[SCAN0] HgCd2S2Se [R3m]: computed lowest direct band-gap energy E_dir = 1.704 eV
[BEEF-vdW] β-lithium orthotantalate, -3% uniaxial strain along [100]: computed lowest direct band-gap energy E_dir = 4.805 eV [measured: unstrained Li3TaO4 (C2/c): smallest direct gap 4.85 eV (diffuse reflectance)]
[DFT (LDA)] tellurium (Te) [P3121]: computed lowest direct band-gap energy E_dir = 0.471 eV [measured: band gap 0.34 eV (hexagonal)]
[DFT (LDA)] Ba1 Pd1 S2 [Cmcm], -3% biaxial strain in the (001) plane, other dimensions held: computed lowest direct band-gap energy E_dir = 0.394 eV
[r²SCAN+rVV10] Cs1 Rh1 S2 [R3m]: computed lowest direct band-gap energy E_dir = 1.507 eV
[HSE06+D3] monoclinic benzene (C6H6), at 4 GPa: computed lowest direct band-gap energy E_dir = 5.122 eV
[DFT-HSE06] NaBrF2 [R-3m]: computed lowest direct band-gap energy E_dir = 3.335 eV, hole effective mass (harmonic mean over directions) = 1.320 m0
[DFT-HSE06] Cd3MgZn2Se5Te [Cm], +2.25% shear strain between [100] and [010]: computed lowest direct band-gap energy E_dir = 1.852 eV, strain energy = 0.619 meV/atom, shear stress σ_s = 0.322 GPa
[DFT-HSE06] Mg1 Se1 Te5 Zn5 [P3m1]: computed lowest direct band-gap energy E_dir = 2.255 eV, hole effective mass (harmonic mean over directions) = 0.301 m0
[GW (G₀W₀@HSE06)] CdAuF5 [P-1], -2.25% biaxial strain in the (001) plane, other dimensions held: computed lowest direct band-gap energy E_dir = 7.097 eV
[DFT-HSE06] GeSi5 [P2/c], +3% biaxial strain in the (001) plane: computed lowest direct band-gap energy E_dir = 0.636 eV, hole effective mass (harmonic mean over directions) = 0.192 m0, strain energy = 19.43 meV/atom, mean in-plane stress σ_∥ (positive = tensile) = 4.880 GPa
[HSE06+D3] HfTeHI [R3m], +2.25% shear strain between [1-100] and [0001]: computed lowest direct band-gap energy E_dir = 2.663 eV, hole effective mass (harmonic mean over directions) = 0.557 m0, strain energy = 0.273 meV/atom, shear stress σ_s = 0.180 GPa
[SCAN0] zinc telluride (ZnTe) [P42/mnm]: computed lowest direct band-gap energy E_dir = 3.227 eV [measured: ZnTe (F-43m): band gap 2.26 eV]
[MS1] Na2 O6 Se1 Zr1 [R-3], +2% biaxial strain in the (0001) plane, other dimensions held: computed lowest direct band-gap energy E_dir = 1.965 eV
[PBE0@PBE] B2 N1 Sb1, sheet, +2.25% biaxial strain in its plane: computed lowest direct band-gap energy E_dir = 1.655 eV
[DFT (LDA)] As4 Ge1 S7 [P-3m1]: computed lowest direct band-gap energy E_dir = 0.476 eV
[DFT-HSE06] bismuth niobate (BiNbO4) [C2/c], +0.75% biaxial strain in the (010) plane: computed lowest direct band-gap energy E_dir = 3.919 eV, strain energy = 1.340 meV/atom, mean in-plane stress σ_∥ (positive = tensile) = 2.255 GPa [measured: unstrained BiNbO4 (P-1): band gap 3.36 eV (powder, diffuse reflectance)]
[rVV10] C8H18As2O4 [C2/m], at 2 GPa: computed lowest direct band-gap energy E_dir = 3.972 eV
[DFT-HSE06] Ag1 Bi1 Se4 Si1 [I-4], on the lattice of AgInSiSe4: computed lowest direct band-gap energy E_dir = 1.885 eV
[DFT-HSE06] hafnium ditelluride (HfTe2) [I-42d]: computed lowest direct band-gap energy E_dir = 1.929 eV
[DFT (LDA)] ordered TiBr1.5Cl0.5I [Pm], +1.5% shear strain between [001] and [010] (remark: doubtful: the gap is so narrow that the bands may be crossed or inverted): computed lowest direct band-gap energy E_dir = 0.120 eV
[DFT-r2SCAN] Cs2N3Cl [P4/mbm]: computed lowest direct band-gap energy E_dir = 4.441 eV
[PBE0-1/3] ordered Ga0.5Al0.5Sb0.625As0.375 [P3m1]: computed lowest direct band-gap energy E_dir = 1.372 eV
[r²SCAN+rVV10] Cl4 H1 Li5 [I4/mmm]: computed lowest direct band-gap energy E_dir = 5.303 eV
[evGW0@r²SCAN] lead hafnate (PbHfO3) [R-3]: computed lowest direct band-gap energy E_dir = 5.010 eV [measured: PbHfO3 (perovskite, Pbam): band gap 3.4 eV (optical measurement)]
[evGW0@r²SCAN] Au1 C1 N1 O1 [Pm]: computed lowest direct band-gap energy E_dir = 1.504 eV, median photon energy of the optical transitions = 4.704 eV
[HSE06@PBE] rubidium lead tribromide (RbPbBr3) [Pnma]: computed lowest direct band-gap energy E_dir = 3.729 eV
[DFT-HSE06] Cu1 Fe1 O4 Sr2 [C2/m], at 4.5 GPa: computed lowest direct band-gap energy E_dir = 2.550 eV, largest atomic spin magnetic moment = 2.640 μB
[WC] Ni1 O6 Pt1 Sr2 [P-3m1]: computed lowest direct band-gap energy E_dir = 1.096 eV
[DFT-PBEsol] Ag1 Al2 In1 O4 [P-6m2] (remark: doubtful: the gap is so narrow that the bands may be crossed or inverted): computed lowest direct band-gap energy E_dir = 0.063 eV
[DFT-PBEsol] ordered Sn0.8Ge0.2Te [I4], +3% biaxial strain in the (001) plane: computed lowest direct band-gap energy E_dir = 0.359 eV
[rSCAN] Al3 As4 In3 P2 [P3m1], +1.5% biaxial strain in the (0001) plane, other dimensions held: computed lowest direct band-gap energy E_dir = 0.920 eV